Simulation summary

At the MACE-MPA-0 (machine-learned potential) level, Sr2TiPbO6 in P4/mmm (remark: without LO-TO splitting) shows a highest zone-center phonon frequency of 715 cm⁻¹. According to SevenNet-0 (machine-learned potential), L12 InMg₃ in Pm3̄m, no. 221 (remark: without LO-TO splitting) has a highest zone-center phonon frequency of 206 cm⁻¹. At the DFT (PBE) level, Ti₂CaSrO₆ in I4mm, no. 107 (remark: without LO-TO splitting) shows a highest zone-center phonon frequency of 820 cm⁻¹. According to PET-OMat-S (machine-learned potential), NiPt₂Co in Cm, no. 8 (remark: without LO-TO splitting) has a highest zone-center phonon frequency of 228 cm⁻¹. According to DFT (PBEsol), aluminum niobate in Pnc2, no. 30 (remark: without LO-TO splitting) has a highest zone-center phonon frequency of 866 cm⁻¹. At the DFT (LDA) level, GaLuO₃ in R3c, no. 161 (remark: without LO-TO splitting) shows a highest zone-center phonon frequency of 672 cm⁻¹. At the PET-OMat-S (machine-learned potential) level, GePbCSn in P3m1, no. 156 (remark: without LO-TO splitting) shows a highest zone-center phonon frequency of 535 cm⁻¹. According to DFT (PBEsol), ordered In₀.₅Al₀.₅Sb in P3m1, no. 156 (at the lattice parameters of InGaSb₂) (remark: without LO-TO splitting) has a highest zone-center phonon frequency of 307 cm⁻¹. According to DFT (PBEsol), lithium iodide in P6₃mc, no. 186 (remark: without LO-TO splitting) has a highest zone-center phonon frequency of 313 cm⁻¹. Experimentally, LiI (Fm-3m) has a highest zone-centre phonon of 144 cm⁻¹ (film, far-infrared transmission). According to rev-vdW-DF2, a sheet of WSeTe (remark: without LO-TO splitting) has a highest zone-center phonon frequency of 274 cm⁻¹. At the MACE-MPA-0 (machine-learned potential) level, ScCaSrGeO₆ in F4̄3m, no. 216 (remark: without LO-TO splitting) shows a highest zone-center phonon frequency of 742 cm⁻¹. According to DFT (PBE), PdPtSi in P6̄2m, no. 189 (biaxially strained by -1.5% in the (0001) plane, cell otherwise fixed) (remark: without LO-TO splitting) has a highest zone-center phonon frequency of 397 cm⁻¹. According to MACE-MPA-0 (machine-learned potential), AgAl in Pm3̄m, no. 221 (remark: without LO-TO splitting) has a highest zone-center phonon frequency of 155 cm⁻¹. According to DFT (LDA), GaYN₂ in I4₁/amd, no. 141 (remark: without LO-TO splitting) has a highest zone-center phonon frequency of 644 cm⁻¹. According to DFT (PBE), ordered Ge₀.₂₅Si₀.₇₅ in P4̄m2, no. 115 (biaxial ε∥ = +3.6%, (100) plane) (remark: without LO-TO splitting) has a highest zone-center phonon frequency of 460 cm⁻¹. Experimentally, Ge0.25Si0.75 (diamond-type random alloy, Fd-3m) has a highest zone-centre phonon of 502 cm⁻¹ (film, 300 K, Raman scattering). According to DFT (PBEsol), KNbO3 in Amm2 (remark: without LO-TO splitting) has a highest zone-center phonon frequency of 574 cm⁻¹. Measurements on it find a highest zone-centre phonon of 600 cm⁻¹ (orthorhombic perovskite, ceramic, 300 K, Raman).